At the r²SCAN+rVV10 level, Lu2Mn3Se6 (C222) shows a largest atomic moment of 4.09 μB, a magnetisation of 0.21 T and a lead of parallel spins over the best other order of -381 meV per magnetic atom.
According to r²SCAN+rVV10, Gd2OCl4 (P21/m) has a largest atomic moment of 6.90 μB, a magnetisation of 0.00 T and a lead of parallel spins over the best other order of -2 meV per magnetic atom.
At the r²SCAN+U level, K2HgNiF6 (Fm-3m) shows a largest atomic moment of 1.73 μB, a magnetisation of 0.00 T and a lead of parallel spins over the best other order of -11 meV per magnetic atom.
In experiments on HfFe6Ge6 (P6/mmm), the ordered moment is 1.9 μB (for Fe, powder neutron diffraction at low temperature). According to DFT-PBE, HfFe6Ge6 (P6/mmm) has a largest atomic moment of 1.98 μB, a magnetisation of 0.00 T, a size of the spin polarisation at Fermi level of 0.0 % and a lead of parallel spins over the best other order of -36 meV per magnetic atom.
Measurements on CoTiO3 (R-3) find an ordered moment of 3.08 μB (ilmenite, for Co, 1.5 K, neutron powder diffraction). According to r²SCAN+U+rVV10, CoTiO3 (R-3) has a largest atomic moment of 2.58 μB, a magnetisation of 0.00 T and a lead of parallel spins over the best other order of -3 meV per magnetic atom.
As measured, Li2CuO2 (Immm) has a saturation moment per atom of 0.198 μB (single crystal, in a saturating field, 1.45 K, pulsed-field magnetization to 60 T). As measured, Li2CuO2 (orthorhombic Immm) has an ordered moment of 0.963 μB (single crystal, for Cu, 2 K, single-crystal neutron diffraction). At the r²SCAN+rVV10 level, Li2CuO2 (P21/c) shows a largest atomic moment of 0.62 μB, a magnetisation of 0.00 T and a lead of parallel spins over the best other order of -5 meV per magnetic atom.
As measured, MnSe2 (Pa-3) has an ordered moment of 5 μB (cubic, for Mn, 4.2 K). As measured, MnSe2 (P-3m1) has a saturation moment per atom of 1.3 μB (monolayer, film, approximate, MBE-grown on GaSe-seeded GaAs). According to DFT-HSE06, pyrite-type MnSe2 has a largest atomic moment of 4.49 μB, a magnetisation of 0.00 T and a lead of parallel spins over the best other order of -59 meV per magnetic atom.
According to r²SCAN+U, CoMnF4 (Pm) has a largest atomic moment of 4.27 μB, a magnetisation of 0.11 T and a lead of parallel spins over the best other order of -14 meV per magnetic atom.
At the vdW-DF-cx level, LaBr (P-3m1) (remark: the magnetic order is undecided) shows a largest atomic moment of 0.28 μB, a magnetisation of 0.14 T, a size of the spin polarisation at Fermi level of 44 % and a lead of parallel spins over the best other order of 0.0 meV per magnetic atom.
According to DFT-r2SCAN, CaCr2S4 (Fd-3m) has a largest atomic moment of 2.86 μB, a magnetisation of 0.48 T and a lead of parallel spins over the best other order of 25 meV per magnetic atom.
According to DFT-r2SCAN, MnCuBe2 (Fm-3m) has a largest atomic moment of 3.34 μB, a magnetisation of 0.99 T, a size of the spin polarisation at Fermi level of 18 % and a lead of parallel spins over the best other order of 84.2 meV per magnetic atom.
At the DFT-r2SCAN level, MnSnS3 (R3c) shows a largest atomic moment of 4.23 μB, a magnetisation of 0.00 T and a lead of parallel spins over the best other order of -79.5 meV per magnetic atom.
At the r²SCAN+U level, K2Mn2V9O17 (P21/m) (remark: the magnetic order is undecided) shows a largest atomic moment of 4.01 μB, a magnetisation of 0.22 T and a lead of parallel spins over the best other order of -14 meV per magnetic atom.
At the DFT-r2SCAN level, Sr2HfReO6 (P21/c) shows a largest atomic moment of 1.38 μB, a magnetisation of 0.00 T and a lead of parallel spins over the best other order of -77 meV per magnetic atom.
At the r²SCAN+U level, Cs2LiNiF6 (C2/m) (remark: the magnetic order is undecided) shows a largest atomic moment of 0.89 μB, a magnetisation of 0.07 T and a lead of parallel spins over the best other order of 0.0 meV per magnetic atom.
According to DFT-r2SCAN, KNaFeO(PO4) (Ama2) has a largest atomic moment of 3.53 μB, a magnetisation of 0.00 T and a lead of parallel spins over the best other order of -328 meV per magnetic atom.